crystal, space group, case, functional, remark, E_f [eV atom⁻¹], measured
orthorhombic PdSn4, "Ccce, No. 68", -, PBE, -, -0.2, formation enthalpy = -135 kJ/mol
GeTiO3, Pm-3m, -, optB86b-vdW, -, -2.2, -
tetragonal CdCu2, "I4/mmm, No. 139", -, PBE, -, 0.1, "CdCu2 (MgZn2 type (C14), P63/mmc): formation enthalpy = -6.4 kJ/mol (298 K)"
monoclinic ordered Sn0.5Ge0.5Se0.5Te0.5, "Pm, No. 6", -, r2SCAN, doubtful: it includes the strain energy of another functional's geometry, -0.2, -
ordered InSe0.5S0.5, -, 2D sheet, PBEsol, -, -0.5, -
tetragonal LuTaO4, "P-4m2, No. 115", -, LDA, -, -3.6, -
monoclinic ZrSn2Se6, "C2/m, No. 12", -, rev-vdW-DF2, -, -0.6, -
cubic MnFe3, "Pm-3m, No. 221", -, PBE, doubtful, 0.1, -